DFT (r2SCAN) predicts that Ga1 Y1 (No. 63) has a formation energy of -0.8 eV/atom. Measurements on Ga1 Y1 (Cmcm) find a formation enthalpy of -140 kJ/mol (powder, high-temperature direct synthesis calorimetry).
r2SCAN+rVV10 predicts that a (001)-oriented surface of C3 Ti2 V2 (No. 12) has a surface energy of 2.8 J/m2.
r2SCAN+rVV10 predicts that Au1 La1 Te2 (No. 57) has a density of 8.41 g/cm³, an energy above competing phases of 25 meV/atom and a cohesive energy of 4.47 eV/atom.
DFT (r2SCAN) gives a dilute Be solute in Ti3GeN2 (P63/mmc) a heat of solution of Be on N's site of 2.34 eV, a heat of solution of Be on N's site at saturation of 2.71 eV and a change of volume by one atom of Be on N's site of 7.1 Å³.
r2SCAN+U gives a (001)-oriented surface of orthorhombic V2O5 (No. 59) a surface energy of 0.1 J/m2.
DFT (r2SCAN) gives Ge1 N3 Y4 (No. 194) an elongation of the equilibrium shape of 1.17, a flatness of the equilibrium shape of 1, a share of the equilibrium shape on its main form of face of 51 %, a mean surface energy of the equilibrium shape of 1.57 J/m², a formation energy of a 5 nm particle of -1.428 eV per atom and a sphericity of the equilibrium shape of 0.94.
DFT (r2SCAN) predicts that a dilute Co solute in Nb5Si3 (P63/mcm) has a heat of solution of Co of 0.48 eV, a heat of solution of Co at saturation of 0.92 eV and a change of volume by one atom of Co of -1.7 Å³.
DFT (r2SCAN) predicts that a (311)-oriented surface of Gd1 O1 (No. 225) has a surface energy of 1.0 J/m2.
DFT (r2SCAN) gives Y2Hf2N3 (C2/m) a density of 9.04 g/cm³, an energy above competing phases of 43 meV/atom, a cohesive energy of 6.75 eV/atom and a states at Fermi level of 0.29 per eV per atom.
r2SCAN+rVV10 predicts that a (010)-oriented surface of orthorhombic Cu2CdGeS4 has a semilocal electron affinity of 4.38 eV and a semilocal ionisation energy of 5.21 eV.
the study of doping limits (r2SCAN+rVV10, against HSE06's band edges) gives O1 Pr1 Sb1 Zn1 (No. 129) a n-type doping limit below the conduction-band bottom of 0.19 eV and a p-type doping limit above the valence-band top of -1.14 eV.
a fit to the RPA's screening (on r2SCAN's bands) gives Cd1 Mg2 Se2 Te1 (No. 36) an inverse range of the screening of 1.14 Å⁻¹.
DFT (r2SCAN) predicts that a (131)-oriented surface of Cu4 Si2 Y1 (No. 65) has a surface energy of 1.5 J/m2.
DFT (PBEsol) gives the (0001) surface of Bi3Te4 (R-3m) a surface energy of 0.1 J/m2.
r2SCANh predicts that As1 Ga8 Mg4 N15 Sn4 (No. 8) has a volume of 13 Å³/atom.
DD-RSH-CAM with spin-orbit coupling gives La3 O12 Sc4 Y1 (No. 6) a calculated band gap of 7.3 eV.
rev-vdW-DF2 gives Ge3Te4 (R-3m) a formation energy of -0.1 eV/atom.
r2SCAN+rVV10 gives La3 Si1 Sn1 (No. 140) a formation energy of -0.8 eV/atom.
HSE06+D3 predicts that In1 Si1 Te3 (No. 148) has a volume of 29 Å³/atom.
HSE06+D3 predicts that Ge3 Se1 Te2 (No. 164) has a calculated least direct gap of 0.22 eV, a calculated band gap with spin-orbit coupling of 0.09 eV, a density of 6.46 g/cm³ and an energy above competing phases of 39 meV/atom.
hybrid DFT (HSE06) gives Ho2Sn2O7 (Fd-3m) (remark: 4f levels left out) a calculated least direct gap of 4.53 eV.
hybrid DFT (HSE06) gives As1 Bi3 Se3 (No. 11) (remark: without spin-orbit coupling) a calculated band gap of 0.7 eV.
DFT (r2SCAN) gives the (0001) surface of Ta8Ir (R-3) a surface energy of 2.9 J/m2.
DD-r2SCANH with spin-orbit coupling gives spinel CuIn5S8 an excess of the least direct gap over the band gap by DD-r2SCANH of 0.08 eV.